DFT results

* tetragonal V5CN4 [I4/m, tetragonal]: PET-OMat-S (machine-learned potential) wavenumber of the lowest-lying optical phonon at the Brillouin zone centre (negative if imaginary) 150.8 cm^-1
* hexagonal Li3Sb [P63/mmc]: PBEsol lattice parameter a 4.643 Å, lattice parameter c 8.258 Å, density ρ 3.071 g/cm3, mean nearest-neighbour (NN) spacing 2.681 Å, d_min(Li–first shell) 2.681 Å, largest Li–ligand distance in the first coordination shell 3.046 Å; vs lab value: a = 4.71, c = 8.326 Å (α, Na3As type, high-temperature phase, above 923 K), density 2.98 g/cm³ (α, from unit cell)
* perovskite-type YRh3B [Pm-3m, cubic]: LDA volume 14 Å^3/atom; vs lab value: volume 14.44 Å³/atom (diffraction)
* ZrSnSe4 [P-4m2]: AM05 electronic DOS in a window of about ±0.2 eV centered on the Fermi energy 0.200 states/eV per atom
* trigonal Ti2Nb3VN6 [P3m1, trigonal]: PBEsol volume 10 Å^3/atom
* rhombohedral Pb2NCl [R-3m, rhombohedral]: PBEsol theoretical electronic band gap 0.0 eV
* K3Ag3P2 [Pmmm]: SevenNet-0 (machine-learned potential) E_form 0.1 eV atom⁻¹
* Ga2AlSbAs2 [Cm]: vdW-DF-cx hole effective mass m_h* harmonically averaged over directions 0.082 m0
* L10 NiFe [P4/mmm], -2% biaxial strain in the (001) plane: SevenNet-l3i5 (machine-learned potential) wavenumber of the lowest-lying optical phonon at the Brillouin zone centre (negative if imaginary) 184.1 cm^-1
* orthorhombic Al5P4As [Imm2, orthorhombic]: PET-OMat-S+D3(BJ) (machine-learned potential) volume 21 Å^3/atom
* rhombohedral Ca3LaTa3O12 [R3m, rhombohedral], on the lattice of Sr3LaTa3O12: PBEsol mean nearest-neighbour (NN) spacing 2.042 Å, ⟨d_NN⟩ (Ca site, 12-fold coordination) 2.811 Å
* orthorhombic Ti2VWSi8 [C222, orthorhombic]: rev-vdW-DF2 E_form -0.5 eV atom⁻¹